Simulation summary

1. Ti$_{3}$GaB (No. 63): HSE12 theoretical bandgap 0.00 eV
2. ordered YAl$_{0.5}$In$_{0.5}$O$_{3}$ (No. 14): r²SCAN+rVV10 formation energy -3.28 eV/atom
3. La$_{2}$AgCu (No. 38): r²SCAN+rVV10 volume 26.4 Å³/atom
4. MgZn6Se5Te2 (R3m): HSE06 theoretical bandgap 1.24 eV
5. Hg$_{3}$S$_{2}$Te (No. 156), cell parameters taken from Cd$_{3}$S$_{2}$Te: r²SCAN ⟨d$_{NN}$⟩ 2.588 Å, mean Hg-site bond distance (CN = 4) 2.649 Å
6. L10 VRh: LDA near-Fermi-level density of states (DOS, window half-width ≈ 0.2 eV) 1.038 states/eV per atom, mean Fermi velocity ⟨v$_{F}$⟩ 4.605 10⁵ m/s
7. CaCuZn2 (R3m): r²SCAN near-Fermi-level density of states (DOS, window half-width ≈ 0.2 eV) 0.437 states/eV per atom, mean Fermi velocity ⟨v$_{F}$⟩ 7.423 10⁵ m/s, polarization-averaged intraband plasma energy 6.578 eV, in-plane Drude plasma frequency 7.518 eV, c-axis Drude plasma frequency 4.096 eV, ρ$_{0λ}$ averaged over transport directions 10.67 10⁻¹⁶ Ω m²
8. VIr2Zn (P4/mmm), -1% biaxial strain in the (001) plane: HSE06 theoretical bandgap 0.00 eV
9. ZrWPtS$_{6}$ (No. 156): rVV10 volume 20.4 Å³/atom
10. SrSnF6 (P312): PBEsol lowest zone-center optical phonon frequency (negative if imaginary) 60.60 cm⁻¹, average electronic part of the relative permittivity 2.062, long-wavelength refractive index n$_{∞}$ averaged over polarisation directions 1.436, birefringence (n$_{e}$ − n$_{o}$) 0.023
11. Cr3Si-type Ti$_{3}$Pt, -2% (111) biaxial strain: HSE06 (remark: without LO-TO splitting) highest phonon wavenumber at q = 0 (without LO–TO splitting) 319 cm⁻¹
12. ordered BeZn$_{0.5}$Hg$_{0.5}$Se$_{2}$ (No. 82): PBEsol average electron effective mass 0.16 m_0
13. In$_{3}$Al$_{2}$NP$_{4}$ (No. 160): PET-OMAD-S (machine-learned potential) C44 26.54 GPa, Poisson's ratio (Voigt–Reuss–Hill average) 0.314, Vickers hardness (empirical model) 5.060 GPa, longitudinal sound speed in the polycrystalline material 5.417 km s⁻¹, polycrystalline shear wave velocity 2.823 km s⁻¹, Debye temperature from elastic constants 339.9 K
14. K$_{2}$Cd$_{2}$SnTe$_{4}$ (No. 12): r²SCAN formation energy -0.75 eV/atom
15. Bi$_{3}$O$_{4}$Cl (No. 123), cell parameters taken from Bi$_{3}$O$_{4}$Br: PBEsol static ε$_{r}$ 47.2
16. ordered Mg$_{0.2}$Zn$_{0.8}$S$_{0.8}$Se$_{0.2}$ (No. 160): PBEsol K$_{0}$ 70 GPa
17. Na$_{2}$PbHgCl$_{6}$ (No. 146): r²SCAN (remark: without LO-TO splitting) highest phonon wavenumber at q = 0 (without LO–TO splitting) 240 cm⁻¹
18. Au$_{2}$CdSiTe$_{4}$ (No. 121): r²SCAN volumetric mass density 7.018 g/cm³, ⟨d$_{NN}$⟩ 2.642 Å, unit-cell parameter a 6.327 Å, length of lattice vector c 12.35 Å, mean Au-site bond distance (CN = 4) 2.727 Å
19. Pd$_{3}$TeSe$_{5}$ (No. 156), cell parameters taken from Pt$_{3}$TeSe$_{5}$: r²SCAN+D3(BJ) (remark: without LO-TO splitting) highest phonon wavenumber at q = 0 (without LO–TO splitting) 227 cm⁻¹
20. TaNb3 (P4/nmm): HSE06 near-Fermi-level density of states (DOS, window half-width ≈ 0.2 eV) 1.229 states/eV per atom
21. Cu3Au-type VPt$_{3}$, +1% strain applied along the [111] axis: HSE06 volume 14.9 Å³/atom [observed: unstrained VPt3 (Pm-3m): volume 14.59 Å³/atom (diffraction)]
22. Cs$_{2}$GeP$_{2}$ (No. 72), -3.6% (100) biaxial strain: r²SCAN volume 33.2 Å³/atom
23. Ag$_{2}$Pd$_{3}$Zn (No. 123): PET-OMat-S (machine-learned potential) volume 15.9 Å³/atom
24. Rb2BaThS4 (P2/m): PET-OMat-S+D3(BJ) (machine-learned potential) (remark: without LO-TO splitting) highest phonon wavenumber at q = 0 (without LO–TO splitting) 276 cm⁻¹
25. Sc3NiGa3Ge2 (P-62m): PBEsol ρ(300 K) 37.0 micro-ohm cm
26. Zr$_{3}$GeO$_{8}$ (No. 47): SevenNet-0 (machine-learned potential) volume 12.5 Å³/atom [observed: Zr3GeO8 (I-42m): volume 10.91 Å³/atom (diffraction)]
27. beta-zirconium monosilicide, +1% (010) biaxial strain: OFR2 near-Fermi-level density of states (DOS, window half-width ≈ 0.2 eV) 0.290 states/eV per atom, energy relative to the unstrained structure 3.485 meV/atom, ⟨σ$_{∥}$⟩ (tension positive) 3.207 GPa
28. Au2In3Sn (R3m): PBEsol ρ(300 K) 11.1 micro-ohm cm
29. Ca$_{2}$NiRh (No. 71): HISS near-Fermi-level density of states (DOS, window half-width ≈ 0.4 eV) 0.282 states/eV per atom
30. TiNiCuAl (No. 186): HISS near-Fermi-level density of states (DOS, window half-width ≈ 0.2 eV) 0.427 states/eV per atom
31. Sr$_{2}$TeF$_{2}$ (No. 139): HSE06 theoretical bandgap 3.14 eV
32. ZnSiO$_{3}$ (zinc metasilicate) (No. 161): r²SCAN+D3(BJ)-ATM hole eff. mass (directional harmonic avg.) 1.982 m_0, maximum zone-centre phonon frequency ω$_{max}$ of the modelled cell 849.3 cm⁻¹